First-principles data

Task: estimate the CHGNet 0.3.0 (machine-learned potential) result for B2 MgY (space group Pm-3m) (+0.8% uniaxial strain along [110]).
Answer: atomic volume 28 Å³ per atom
Measurements on unstrained MgY (Pm-3m) find a volume of 27.65 Å³/atom (diffraction).

Task: estimate the TASK result for B1 BaSe.
Answer: calculated E_gap 3.4 eV
In the lab, it shows a band gap of 3.6 eV.